Computed values

When Ge3Si5 (No. 160) is calculated with LDA, the theoretical smallest direct gap is 0.728 eV.

We ran GW (G0W0 from r2SCAN) on AlInP2 (No. 115) and found that its theoretical smallest direct gap is 2.597 eV. As measured, Al0.5In0.5P (alloy, F-43m) has a smallest direct gap of 2.69 eV (film, 5 K).

When B3InP4 (No. 115) is calculated with HSE06, the theoretical smallest direct gap is 0.695 eV.

When AlH6K2Li (No. 225) is calculated with LDA, the theoretical smallest direct gap is 2.696 eV.

When HfO4Sn (No. 31) is calculated with HSEsol, the theoretical smallest direct gap is 2.737 eV.

We ran HISS on AlN (Fm-3m) (-3.6% biaxial strain in the (001) plane) and found that its theoretical smallest direct gap is 8.653 eV. As measured, AlN (F-43m) has a smallest direct gap of 5.93 eV (film, spectroscopic ellipsometry).

When CdO6P2 (No. 162) is calculated with DSH, the theoretical smallest direct gap is 8.513 eV.

When Li6OTe2 (Fm-3m) is calculated with DD-RSH-CAM, the theoretical smallest direct gap is 2.546 eV.

When Hf3PtS3Se5 (P3m1) (+2% biaxial strain in the (0001) plane) is calculated with r2SCAN+rVV10, the theoretical smallest direct gap is 1.163 eV.

When HfS2 (R-3m) (-1% uniaxial strain along [0001]) is calculated with revTPSS, the theoretical smallest direct gap is 2.082 eV.

When CdO6Sr2Zn3 (No. 5) (keeping the Ba2Zn3CdO6 lattice) is calculated with HISS+SOC, the theoretical smallest direct gap is 3.144 eV.

We ran vdW-DF2 on Mg3ZnSe4 (Amm2) and found that its theoretical smallest direct gap is 1.635 eV.